{"formula": "FePt5", "sg": "Cmmm", "xc": "PET-OMat-S (machine-learned potential)", "bulk modulus [GPa]": 175}
{"formula": "Ga2SeTe2", "sg": "Cc", "case": "-1.5% biaxial strain in the (010) plane, other dimensions held", "measured": "unstrained Ga2SeTe2 (defect zincblende with ordered vacancy planes, F-43m): band gap 1.22 eV (optical transmission and reflectance)", "xc": "GW (G0W0@r2SCAN)", "calculated smallest direct gap [eV]": 2.098}